We ran rMGGAC on AgGa₂SbTe₂ [#119] and found that its reciprocal of the direction-averaged inverse hole effective mass is 0.206 m_0.

We ran PET-OMat-S (machine-learned potential) on V₆Mo₃Ti₂Cr [#71] and found that its mean atomic volume is 14.3 Å³/atom.

When Li₂PbSSe₂ [#36] is calculated with PET-OMAD-S (machine-learned potential), the G_VRH is 11.45 GPa, the modulus of elasticity (Hill average) is 30.14 GPa, the νH is 0.316, the isotropic aggregate VP is 3.051 km/s, the aggregate shear-wave velocity VS is 1.582 km/s and the Debye temperature derived from elastic moduli is 180.6 K.

When rock-salt zinc oxide (-0.5% uniaxial strain along [111]) is calculated with PBEsol+D4, the mean atomic volume is 9.5 Å³/atom. In experiments on unstrained ZnO (P63mc), the volume is 11.90 Å³/atom (293 K, diffraction).

We ran LDA on AlGa₂PAs₂ [#119] and found that its mean atomic volume is 21.4 Å³/atom.

We ran r2SCAN on ordered KSe₀.₅S₀.₅ [#186] (+1.5% biaxial strain in the (0001) plane) and found that its cell length a is 5.238 Å, its c-axis lattice parameter is 10.99 Å, its density is 2.406 g/cm3, its average distance from each atom to its closest neighbor is 2.795 Å, its shortest S–X distance (X in the first shell) is 2.291 Å and its d_max from S to its first coordination shell is 2.291 Å.

We ran PET-OMAD-S (machine-learned potential) on ordered In₀.₂Ga₀.₈P₀.₆As₀.₄ [#160] and found that its lowest q = 0 optical phonon frequency ν_opt (minus sign if imaginary) is 39.24 cm^-1.

When Hf₂Zn₂Sn [#65] is calculated with LDA, the electronic density of states near the Fermi level (within about 0.2 eV) is 0.453 states/eV per atom.